First-principles data

Cd$_3$HgO$_4$ (space group Pm$\bar{3}$m)
functional: PET-OMAD-S (machine-learned potential)
cell volume per atom: 13.3 Å³ per atom

CdInGaSe2Te2 (space group C2), at 4 GPa
functional: r2SCAN+SOC
cell volume per atom: 28.4 Å³ per atom

Al$_4$As$_2$PSb (space group I$\bar{4}$)
functional: PBEsol
cell volume per atom: 23.6 Å³ per atom

Al$_2$MgSe$_4$ (space group P$\bar{4}$2m)
functional: PBEsol
cell volume per atom: 24.8 Å³ per atom

SiGe (space group Pmma)
functional: PET-OMAD-S (machine-learned potential)
cell volume per atom: 21.2 Å³ per atom

Pb3Ta2O8 (space group R-3m)
functional: HSE06
cell volume per atom: 16.4 Å³ per atom

Bi$_3$O$_2$S$_3$ (space group I4/mmm), biaxial ε$_∥$ = +2.4%, (001) plane
functional: r2SCAN+D4
cell volume per atom: 21.2 Å³ per atom
lab value: unstrained Bi3O2S3 (I4/mmm): volume = 20.31 Å³/atom (diffraction)

CsLiO$_2$Zn (space group I$\bar{4}$m2)
functional: LDA
cell volume per atom: 14.1 Å³ per atom